DFT results

Formula	Space group	Case	experiment	Functional	Remark	Volume [Å³ per atom]
BiSbSe2Te	R3m	-	-	LDA	-	27.8
orthorhombic O4SiSn	Pmmm, no. 47	-	-	PBE+D3(BJ)	-	10.3
In2CTe	R3m	-	-	PET-MAD-S 1.6 (machine-learned potential)	-	24.8
LuCrO3	Pnma	at 9 GPa	-	PBEsol	not the ground state	10.1
monoclinic GeSiTa	P2, no. 3	at 8 GPa	-	PBE	-	14.9
monoclinic O2Si	C2, no. 5	+2% biaxial strain in the (001) plane	unstrained O2Si (P3121): volume 12.58 Å³/atom (diffraction)	PBE	-	17.9
monoclinic O6Si2Sn	C2, no. 5	-	-	PET-OMAD-S (machine-learned potential)	-	14.2
orthorhombic As2Ga3P	Imm2, no. 44	-	-	PET-MAD-S 1.6 (machine-learned potential)	-	21.9
monoclinic Hg10SSe8Te	Cm, no. 8	-	-	PBEsol	-	29.2
rhombohedral CsLiNb2Se6	R32, no. 155	-	-	MACE-MPA-0 (machine-learned potential)	-	25.9
cubic HgTe	F-43m, no. 216	-	volume 34.01 Å³/atom (diffraction)	PBEsol	-	34.6
Ga2NP	P3m1	+1.2% uniaxial strain along [0001]	-	PBEsol	-	15.6
hexagonal K5NaSe3	P-62m, no. 189	-	-	PET-OMat-S (machine-learned potential)	-	37.8
cubic B12Th	Fm-3m, no. 225	+1.2% biaxial strain in the (111) plane	-	r²SCAN	-	8.6
tetragonal MgO6Pr2Sn	P4/mmm, no. 123	at 10 GPa	-	PET-OMat-S (machine-learned potential)	-	12.2
MoSSe	Cm	at 0.5 GPa	-	PET-OMAD-S+D3(BJ) (machine-learned potential)	-	17.4